Simulation summary

potassium chloride (KCl) by DFT (r2SCAN) => computed direct band gap 5.962 eV; vs experiment: band gap 8.7 eV
NaCl-type SeSn(110) surface, thickness t = 8.4 Å by DFT-PBE => computed direct band gap 0.757 eV; vs experiment: bulk SeSn (orthorhombic, Pnma): smallest direct gap 1.2 eV (300 K)
AlBN2 in P3m1, (11-20) surface, 4.3 Å film by vdW-DF => computed direct band gap 1.987 eV
Al4P2AsSb in R3m, (11-20) surface, 8.1 Å film by hybrid DFT (HSE06) => computed direct band gap 1.899 eV
Al₃AsGaP₃(112̄0) surface in R3m, thickness t = 5.8 Å by DFT-PBEsol => computed direct band gap 0.275 eV
1T-HfSe2 in P-3m1, sheet, 2 layers by hybrid DFT (HSE06) => computed direct band gap 2.200 eV; vs experiment: bulk HfSe2 (1T, P-3m1): smallest direct gap 2.02 eV (reflectivity)
Hf₂S₃Se₃Zr in Cm, two-dimensional crystal, number of layers: 3 by HSE06@PBE => computed direct band gap 1.606 eV
m-HfO₂(010) surface, thickness t = 5.2 Å by HSE06@PBE => computed direct band gap 3.430 eV; vs experiment: bulk HfO2 (monoclinic, P21/c): smallest direct gap 5.61 eV (powder, 300 K, diffuse reflectance)
Ga3AlAs4 in P3m1, (11-20) surface, 4.0 Å film by WC => computed direct band gap 1.877 eV; vs experiment: Ga0.75Al0.25As (alloy, F-43m): band gap 1.81 eV (film, 300 K, direct, reflectivity)
NaMgF3 in Pnma, (001) surface, 5.4 Å film by DFT (LDA) => computed direct band gap 5.457 eV
bronze-phase O₂Ti by hybrid DFT (HSE06) => computed direct band gap 4.420 eV; vs experiment: O2Ti (anatase, I41/amd): smallest direct gap 3.98 eV (experiment quoted from earlier work)
B₂InN₃ in R3̄c by PBE+D2 => computed direct band gap 2.209 eV
alpha-GeSe, two-dimensional crystal, number of layers: 2 by rev-vdW-DF2 => computed direct band gap 1.036 eV; vs experiment: GeSe (Pnma): smallest direct gap 1.52 eV (nanostructure, 4 layers, diffuse reflectance)
monoclinic GaInO₃ by DFT (LDA) => computed direct band gap 1.637 eV; vs experiment: band gap 3.3 eV (β-Ga2O3 type, approximate)
ordered WS₁.₅Te₀.₅ in Pmc2₁ by HSE03 => computed direct band gap 1.679 eV
indium gallium selenide (InGa₂Se₃) in Cm by DFT (LDA) => computed direct band gap 0.421 eV
BaO₃Se in P2₁/m by HSE06@PBE => computed direct band gap 5.154 eV
cadmium palladium oxide (CdPdO₂) in Pmna by HSEsol => computed direct band gap 2.232 eV
GeO₄Ti in Cmmm by DFT-PBEsol => computed direct band gap 1.265 eV
indium antimonide (InSb), (110)-oriented surface, thickness t = 11.7 Å by TPSS => computed direct band gap 0.690 eV; vs experiment: bulk InSb (zincblende, F-43m): band gap 0.17 eV (300 K)
LuTlAsCl in R3m, sheet, 4 layers by PBE+D3(BJ) (remark: doubtful: the gap is so narrow that the bands may be crossed or inverted) => computed direct band gap 0.650 eV
Y-Pt-Pd-Bi compound Y₂PtPdBi₂ in R3m, (112̄0)-oriented surface, thickness t = 4.7 Å by DFT-PBEsol (remark: doubtful: the gap is so narrow that the bands may be crossed or inverted) => computed direct band gap 0.117 eV
Sr3As4 in Fdd2, (010) surface, 4.4 Å film by HSE06@PBE => computed direct band gap 1.753 eV
CsI, (001) film, about 8 Å thick, with Tl for the outermost Cs by HSE03 => computed direct band gap 3.682 eV